crystal	space group	system	functional	V/N [Å³/atom]	measured
Li2Mn3O(BO3)2	Cc	-	DFT-r2SCAN	11	-
CsLaHf2S6	P-31m	-	DFT-r2SCAN	33	-
HgI2	Cmc21	-	r2SCAN+D4	41	volume = 40.75 Å³/atom (diffraction)
ScIr3B	Pm-3m	-	DFT-PBE	14	volume = 12.79 Å³/atom (diffraction)
Sr2CuF6	Cmce	-	r2SCAN+rVV10	15	volume = 14.88 Å³/atom (diffraction)
tolbachite (copper(II) chloride)	C2/m	-	r2SCAN+rVV10	21	volume = 21.92 Å³/atom (diffraction)
ScRuP	P-62m	-	DFT-r2SCAN	15	-
ScNiP	Pnma	-	DFT-r2SCAN	14	-
Cu2Mn3F10	P-1	-	r2SCAN+U	12	-
FeVMoO7	R3	-	r2SCAN+U	17	FeVMoO7 (P-1): volume = 14.30 Å³/atom (153 K, diffraction)
InPS4	I-4	-	r2SCAN+rVV10	24	volume = 23.87 Å³/atom (diffraction)
SrSn2Cl6	Amm2	-	r2SCAN+rVV10	26	-
WICl	P-1	-	r2SCAN+rVV10	28	-
Ta3PdS	P4/nmm	-	DFT-PBE	18	-
K3Na(NO3)4	R3	-	r2SCANh	14	-
Mn2SnS4	Cmmm	-	r2SCAN+rVV10	20	-
Fe2TiO4	C2/m	-	r2SCAN+U	11	Fe2TiO4 (Fd-3m): volume = 11.14 Å³/atom (diffraction)
Hg3CdSb4	P2_1	-	DFT-r2SCAN	30	-
SnMo2O8	P-3m1	-	r2SCAN+rVV10	15	-
YAsOSe2	P21/m	-	DFT-r2SCAN	21	-
NiRhZnGa	F-43m	-	DFT-r2SCAN	13	-
Mn5Ge3	P63/mcm	-	DFT-r2SCAN	14	-
vanadium oxydichloride	Imm2	-	r2SCAN+U	20	-
Ba2NbVO6	I4/mmm	-	r2SCAN+U	13	-
sodium orthothiosilicate	P-43m	-	DFT-PBE	22	-
PbCdS2	R-3m	-	r2SCAN+rVV10	23	-
Mn2Be3Si	R-3m	-	DFT-r2SCAN	10	-
LiCa3RuO6	R-3c	-	DFT-r2SCAN	12	-
Mg5Co2O7	C2/m	-	r2SCAN+U	9	-
NiPdSi2	P4/nmm	no spin	DFT-r2SCAN	13	-
Eu2Si	Pnma	-	DFT-r2SCAN	29	volume = 30.87 Å³/atom (diffraction)
NiFeO(PO4)	C2/c	-	PBE+U	11	NiFeO(PO4) (Pnma): volume = 10.75 Å³/atom (diffraction)